First-principles data

Task: estimate the r2SCAN result for MgNbPt2 (P4/mmm, No. 123) (remark: without LO-TO splitting).
Answer: highest zone-center phonon 301 cm-1

Task: estimate the r2SCAN result for lucabindiite (As4ClKO6).
Answer: lattice constant a 5.257 Å, lattice constant c 8.925 Å, density 3.655 g/cm³ and mean distance to the nearest neighbour 2.060 Å
In experiments on it, a = 5.252, c = 8.88 Å (diffraction).